{"formula": "zircon-type LuPO4", "sg": "I41/amd", "case": "-1.5% uniaxial strain along [001]", "lab value": "unstrained LuPO4 (I41/amd): volume = 11.44 Å³/atom (298 K, diffraction)", "xc": "r2SCAN+D4", "volume [Å^3/atom]": 11.3}
{"formula": "C3NZr4", "sg": "P4/mmm, no. 123", "xc": "HSE06", "remark": "doubtful: it includes the strain energy of another functional's geometry", "formation energy [eV per atom]": -1.26}